At the r²SCAN+D3(BJ)+SOC level, CI3F (space group Pnma) (on the lattice of CBr3F) shows a direction-averaged hole mass mh (harmonic mean) of 0.579 m_0.

According to LDA, C5H4N2Se2 (space group P21/m) (+2% biaxial strain parallel to (010), zero out-of-plane strain) has a computed band gap Eg of 0.00 eV.

At the r²SCAN level, Gd4PtHg2Ga (space group Pmmm) (-2.25% [010] uniaxial strain) (remark: without LO-TO splitting) shows a top zone-centre optical mode of 149 cm⁻¹.

According to r²SCAN, Ni2SbAsO8 (space group Imm2) has a mean atomic volume of 9.8 A^3/atom.

According to MS2, Sr2Y2O5 (space group P4/mmm) has a mean atomic volume of 16.8 A^3/atom.

According to PBEsol, WMo2CrC4 (space group Cm) has a formation energy from the elements of -0.16 eV atom⁻¹.

According to evGW0@PBEsol, MgHg2Zn3Te6 (space group P3m1) has a computed minimum vertical band gap of 1.071 eV.

At the PET-OMat-S (machine-learned potential) level, Pd6CoPtNi4 (space group Amm2) shows a formation energy from the elements of 0.02 eV atom⁻¹.

At the HSE06 level, HfRuGa2 (space group Cmcm) shows a formation energy from the elements of -0.54 eV atom⁻¹.

According to rev-vdW-DF2, HfPtS3Te (space group P3m1) (+4.5% [0001] uniaxial strain) (remark: doubtful: the gap is so narrow that the bands may be inverted) has an effective mass of electrons of 0.61 m_0.

At the LDA level, AgSn (space group Cmcm) shows a DOS within ~0.2 eV of EF of 0.351 states/eV per atom and a mean Fermi speed of 10.60 10⁵ m/s.

According to PBEsol, HgIn2S4 (space group I-4) has a mean atomic volume of 25.3 A^3/atom. As measured, HgIn2S4 (Fd-3m) has a volume of 22.57 Å³/atom (diffraction).